{"formula": "Sc4AlN5", "sg": "R-3m", "case": "neutral Al-on-Sc antisite (site 1 of 2), 40-atom cell", "xc": "r2SCAN", "calculated widest DOS gap near the Fermi level E_F [eV]": 0.690, "calculated E_LUMO − E_HOMO [eV]": 0.690}
{"formula": "SrLa2P2Cl2", "sg": "Cc", "case": "neutral lanthanum vacancy defect (VLa) (site 2 of 2), 28-site supercell", "xc": "WC", "calculated widest DOS gap near the Fermi level E_F [eV]": 0.903, "calculated E_LUMO − E_HOMO [eV]": 0.000}
{"formula": "Zr2TiSnN4Cl4", "sg": "Fmm2", "case": "neutral zirconium self-interstitial (Zr_i), 36-site supercell", "xc": "PBE+D3(BJ)", "calculated widest DOS gap near the Fermi level E_F [eV]": 0.635, "calculated E_LUMO − E_HOMO [eV]": 0.635}
{"formula": "WMo3Se8", "sg": "Pmm2", "xc": "LDA", "calculated widest DOS gap near the Fermi level E_F [eV]": 0.804, "calculated E_LUMO − E_HOMO [eV]": 0.804}
{"formula": "InAlPAs", "sg": "P3m1", "xc": "PBE", "calculated widest DOS gap near the Fermi level E_F [eV]": 0.636, "calculated E_LUMO − E_HOMO [eV]": 0.636}
{"formula": "Ge2SiN4", "sg": "I-42d", "case": "neutral interstitial lithium (Li_i), 28-site supercell", "xc": "PBE", "calculated widest DOS gap near the Fermi level E_F [eV]": 2.085, "calculated E_LUMO − E_HOMO [eV]": 0.000}
{"formula": "MgZn3O4", "sg": "I-42m", "experimental value": "MgZn3O4 (alloy, P63mc): band gap = 3.83 eV (film, optical absorption)", "xc": "HSE06@PBE", "calculated widest DOS gap near the Fermi level E_F [eV]": 3.110, "calculated E_LUMO − E_HOMO [eV]": 3.110}
{"formula": "GeSi3O8", "sg": "Cmmm", "case": "neutral germanium antisite on the silicon site (GeSi) (site 1 of 2), 24-site supercell", "xc": "PBE0@PBE", "calculated widest DOS gap near the Fermi level E_F [eV]": 6.569, "calculated E_LUMO − E_HOMO [eV]": 6.569}
{"formula": "tetragonal SrHfO3", "case": "nickel-on-hafnium substitution (NiHf), substituted fraction x = 1/8", "experimental value": "undoped SrHfO3 (cubic perovskite, Pm-3m): band gap = 6.1 eV", "xc": "LAK", "calculated widest DOS gap near the Fermi level E_F [eV]": 3.127, "calculated E_LUMO − E_HOMO [eV]": 0.972}
{"formula": "BaZnAsF", "sg": "P4/nmm", "case": "neutral zinc vacancy defect (VZn), 32-site supercell", "xc": "PBE0", "calculated widest DOS gap near the Fermi level E_F [eV]": 1.182, "calculated E_LUMO − E_HOMO [eV]": 0.000, "highest spin magnetic moment among all atomic sites [μB]": 0.000}
{"formula": "K4BePAs", "sg": "R3m", "case": "neutral As vacancy, 28-atom cell", "xc": "PBE", "remark": "doubtful: the moment doesn't fit the electron count, so bands are partly filled on this k-mesh", "calculated widest DOS gap near the Fermi level E_F [eV]": 1.101, "calculated E_LUMO − E_HOMO [eV]": 0.000}
{"formula": "Ga2PAs", "sg": "Cm", "experimental value": "GaP0.5As0.5 (alloy, F-43m): band gap = 2.05 eV", "xc": "r2SCAN", "calculated widest DOS gap near the Fermi level E_F [eV]": 1.603, "calculated E_LUMO − E_HOMO [eV]": 1.603}
{"formula": "HfSnO4", "sg": "F-43m", "xc": "HSE06@PBE", "calculated widest DOS gap near the Fermi level E_F [eV]": 5.485, "calculated E_LUMO − E_HOMO [eV]": 5.485}
{"formula": "antifluorite Rb2S", "case": "neutral sulfur vacancy defect (VS), 24-site supercell", "xc": "HSE06@PBE", "calculated widest DOS gap near the Fermi level E_F [eV]": 1.998, "calculated E_LUMO − E_HOMO [eV]": 0.806}
{"formula": "Cs6CdZnBr10", "sg": "I-42m", "case": "neutral bromine vacancy defect (VBr) (next to 8 Br and 6 Cs), 36-site supercell", "xc": "HSE06", "calculated widest DOS gap near the Fermi level E_F [eV]": 3.934, "calculated E_LUMO − E_HOMO [eV]": 0.000, "net magnetic moment of the simulation cell (spin only) [μB]": 1, "highest spin magnetic moment among all atomic sites [μB]": 0.097}
{"formula": "α-quartz BeF2", "xc": "r2SCAN", "calculated widest DOS gap near the Fermi level E_F [eV]": 9.427, "calculated E_LUMO − E_HOMO [eV]": 9.427}